DFT results

At the r2SCAN level, LiAlSe2 (space group Cm) shows a cell volume per atom of 23.0 Å³/atom.
At the MEAM (force field) level, CoPt7 (space group Fm-3m) ((001) in-plane biaxial strain of +1%) shows a cell volume per atom of 14.8 Å³/atom.
According to r2SCAN, KLaZrSnO6 (space group I-4) ((110) in-plane biaxial strain of -1%) has a cell volume per atom of 13.4 Å³/atom.
According to HSE06+D3(BJ), ZrTi4Se10 (space group P-3m1) (at p = 1 GPa) has a cell volume per atom of 20.4 Å³/atom.
According to HSE06, La2Cu2O5 (space group Pbam) (-1.6% biaxial strain in the (100) plane) has a cell volume per atom of 12.3 Å³/atom. Experiment gives unstrained La2Cu2O5 (Pbam) a volume of 12.44 Å³/atom (10 K, diffraction).
At the PBEsol level, In3Ga4AlP8 (space group Pm) shows a cell volume per atom of 22.0 Å³/atom.
According to PBEsol, La3ZnN (space group P4/mmm) has a cell volume per atom of 23.4 Å³/atom.
At the rev-vdW-DF2 level, As2SO2 (space group C2) ((001) in-plane biaxial strain of +1.5%) shows a cell volume per atom of 19.6 Å³/atom.
According to r2SCAN+SOC, HfPd8 (space group I4/mmm) has a cell volume per atom of 15.3 Å³/atom.
At the MACE-MPA-0 (machine-learned potential) level, InAl3Sb2As2 (space group R3m) ((0001) in-plane biaxial strain of -2.25%) shows a cell volume per atom of 27.0 Å³/atom.
At the N12 level, La2Rh4PtBi3 (space group P-4m2) shows a cell volume per atom of 21.7 Å³/atom.
At the PET-OMat-S (machine-learned potential) level, Rh3PtCu4 (space group P2/m) (at p = 4 GPa) shows a cell volume per atom of 13.0 Å³/atom.
According to PBEsol, Pb5Sn2Se2Te5 (space group R3m) (at 1 GPa) has a cell volume per atom of 30.6 Å³/atom.
At the PBEsol level, NiNb (space group Pm-3m) shows a cell volume per atom of 14.1 Å³/atom.
At the HSE06 level, Sc4Pt3In (space group R-3m) shows a cell volume per atom of 18.8 Å³/atom.
According to PBEsol, PbMoF6 (space group Fm-3m) has a cell volume per atom of 21.1 Å³/atom.
At the LDA level, β-PbO2 (space group P4_2/mnm) shows a cell volume per atom of 13.8 Å³/atom. Experimentally, it has a volume of 13.88 Å³/atom (diffraction).
At the PBEsol level, Ca2LaYCu2Se6 (space group Pm) shows a cell volume per atom of 24.1 Å³/atom.
At the PBEsol level, SrPb5Te6 (space group C2/m) shows a cell volume per atom of 34.0 Å³/atom.
At the r2SCAN+rVV10 level, NCl (space group P-1) shows a cell volume per atom of 22.4 Å³/atom.
At the MACE-MPA-0 (machine-learned potential) level, Ca2ScAgS4 (space group P2/m) (uniaxial strain ∥ [100]: +1.2%) shows a cell volume per atom of 21.4 Å³/atom.
At the HSE06 level, Cs4Ta3NbO12 (space group Im-3m) shows a cell volume per atom of 13.8 Å³/atom.
At the r2SCAN level, MgY2Ni9 (space group R3m) ((10-10) in-plane biaxial strain of -0.75%) (remark: doubtful) shows a cell volume per atom of 13.5 Å³/atom.
According to MACE-MPA-0 (machine-learned potential), SmSnO (space group P4/nmm) has a cell volume per atom of 22.0 Å³/atom.
At the SevenNet-l3i5 (machine-learned potential) level, Rb3CrS4 (space group I-43m) shows a cell volume per atom of 31.7 Å³/atom.
At the rMS-RPBEl level, BaRa2Al3Si3H3 (space group R3) shows a cell volume per atom of 22.3 Å³/atom.
According to SevenNet-l3i5 (machine-learned potential), TaAgCu4 (space group F-43m) has a cell volume per atom of 13.6 Å³/atom.
According to MACE-MPA-0 (machine-learned potential), CsNaZn3O4 (space group Cm) has a cell volume per atom of 15.0 Å³/atom.
At the r2SCAN+D3(BJ) level, AsSb5 (space group Cm) ((001) in-plane biaxial strain of -0.8%) shows a cell volume per atom of 31.4 Å³/atom.
According to PBEsol, HfRhAgSn (space group F-43m) has a cell volume per atom of 17.5 Å³/atom.
According to PBEsol, K2NiF4-type Ca2GeO4 (space group I4/mmm) (+0.5% uniaxial strain along [110]) has a cell volume per atom of 11.6 Å³/atom. When unstrained Ca2GeO4 (Pnma) is measured, the volume is 14.46 Å³/atom (295 K, diffraction).
At the MACE-MPA-0 (machine-learned potential) level, UB2C (space group R-3m) shows a cell volume per atom of 11.1 Å³/atom.